DFT results

Compound	Symmetry	Case	Theory	Remark	Result	expt.
Sn4Cu3Au4Pd	C2/m, no. 12	-	r²SCAN	-	lattice constant a 5.807 Å; lattice constant b 13.02 Å; lattice constant c 5.823 Å; density 11.79 g/cm³; mean distance to the nearest neighbour 2.700 Å; β of the conventional cell 93.26 °	-
Te (tellurium)	C2/m, no. 12	-	GGA-PBE	-	lattice constant a 7.698 Å; density 6.467 g/cm³; β of the conventional cell 90.04 °	Te (hcp): density = 6240 kg/m³
Ti2CN	R-3m, no. 166	-1.2% uniaxial strain parallel to [1-100]	GGA-PBE	-	lattice constant a 3.007 Å; lattice constant c 14.93 Å; density 5.152 g/cm³; mean distance to the nearest neighbour 2.129 Å; shortest distance from Ti to its first shell of neighbours 2.127 Å; longest distance from Ti to its first shell of neighbours 2.153 Å	-
IrMnB2P2	P1, no. 1	pressure: 6 GPa	GGA-PBEsol	doubtful: the cells may differ in a second way, such as a distortion that only some of them made, so their differences needn't come from the stated change	lattice constant a 3.365 Å; lattice constant b 4.057 Å; lattice constant c 5.005 Å; density 8.344 g/cm³; mean distance to the nearest neighbour 2.079 Å; shortest distance from Ir to its first shell of neighbours 2.137 Å	-
Cu2Ir	P-3m1, no. 164	-3% equibiaxial strain in (0001)	GGA-PBE	-	lattice constant a 2.583 Å; lattice constant c 6.530 Å; density 14.05 g/cm³; mean distance to the nearest neighbour 2.561 Å; shortest distance from Cu to its first shell of neighbours 2.549 Å; longest distance from Cu to its first shell of neighbours 2.684 Å	-
V2Nb4C3N3	P3m1, no. 156	+2% equibiaxial strain in (11-20)	GGA-PBEsol	-	lattice constant a 3.099 Å; lattice constant c 15.20 Å; density 7.376 g/cm³; mean distance to the nearest neighbour 2.137 Å; shortest distance from C to its first shell of neighbours 2.041 Å; longest distance from C to its first shell of neighbours 2.274 Å	-
Ga7InP8	P3m1, no. 156	+1% equibiaxial strain in (0001)	LDA	-	lattice constant a 3.876 Å; lattice constant c 25.28 Å; density 4.295 g/cm³; mean distance to the nearest neighbour 2.354 Å; shortest distance from P to its first shell of neighbours 2.331 Å; longest distance from P to its first shell of neighbours 2.518 Å	-
Tb2FeC4	Ibam	-	GGA-PBE	-	lattice constant a 7.473 Å; lattice constant b 9.711 Å; lattice constant c 5.057 Å	-
GeSi5N8	Pm, no. 6	-0.8% equibiaxial strain in (010)	LDA	-	lattice constant a 7.579 Å; lattice constant b 2.935 Å; lattice constant c 7.601 Å; density 3.679 g/cm³; mean distance to the nearest neighbour 1.725 Å; shortest distance from N to its first shell of neighbours 1.705 Å	-
ScGaAl2N4	Cm	-4.5% uniaxial strain along [010]	GGA-PBEsol	-	lattice constant a 11.87 Å; lattice constant b 3.076 Å; lattice constant c 5.652 Å; density 4.110 g/cm³; mean distance to the nearest neighbour 1.911 Å; shortest distance from Sc to its first shell of neighbours 2.002 Å	-
m-hafnia	-	+1.2% equibiaxial strain in (001)	GGA-PBEsol	-	lattice constant a 5.139 Å; lattice constant b 5.219 Å; lattice constant c 5.197 Å; density 10.19 g/cm³; mean distance to the nearest neighbour 2.083 Å; shortest distance from O to its first shell of neighbours 2.054 Å	HfO2 (P21/c): a = 5.117, b = 5.175, c = 5.291 Å (on the paper's own axes); unstrained HfO2 (monoclinic, baddeleyite type, P21/c): density = 10.108 g/cm³ (298 K, X-ray density)
Sn2Cu2AgPd3	Pm, no. 6	-0.8% equibiaxial strain in (001)	GGA-PBE	-	lattice constant a 4.980 Å; lattice constant b 4.521 Å; lattice constant c 5.779 Å; density 10.10 g/cm³; mean distance to the nearest neighbour 2.743 Å; shortest distance from Cu to its first shell of neighbours 2.728 Å	-